Computed values

EV93 gives Al on the In site in TlCu₂InCl₆ [R3̄] (1 in 4) a computed maximum gap around the Fermi energy of 1.466 eV and a computed energy gap between occupied and unoccupied states of 1.466 eV.
HSE06 predicts that Sn3Ge4Te7 [Cm] has a computed maximum gap around the Fermi energy of 0.631 eV and a computed energy gap between occupied and unoccupied states of 0.631 eV.
PBE0+SOC predicts that Cd₃HgSe₂Te₂ [Amm2] has a computed maximum gap around the Fermi energy of 1.207 eV and a computed energy gap between occupied and unoccupied states of 1.207 eV.
HSE06 predicts that a neutral Ga antisite on the Al site in Ga₂AlN₃ [C222₁] (48-atom cell) has a computed maximum gap around the Fermi energy of 3.732 eV and a computed energy gap between occupied and unoccupied states of 3.732 eV. As measured, Ga2AlN3 (alloy, P63mc) has a band gap of 4.09 eV (film, photoluminescence peak).
PBEsol predicts that Cu on the Ge site in thortveitite-type scandium pyrogermanate (1 in 8) has a computed maximum gap around the Fermi energy of 3.008 eV and a computed energy gap between occupied and unoccupied states of 0.376 eV.
HSE06 predicts that Co on the Ru site in LiLa₂RuO₆ [C2/m] (1 in 4) (remark: not the ground state) has a computed maximum gap around the Fermi energy of 0.819 eV, a computed energy gap between occupied and unoccupied states of 0.236 eV, a net magnetic moment of the simulation cell (spin only) of 9 μB and a largest atomic spin magnetic moment of 1.787 μB.
BLYP gives a neutral Cl monovacancy in BaPbCl₄ [P4/mmm] (24-atom cell) (remark: doubtful: this method may have relaxed the cell to another structure than the given one) a computed maximum gap around the Fermi energy of 3.243 eV and a computed energy gap between occupied and unoccupied states of 0.000 eV.
LDA predicts that CsNa₂Bi [P3̄m1] has a computed maximum gap around the Fermi energy of 0.218 eV and a computed energy gap between occupied and unoccupied states of 0.218 eV.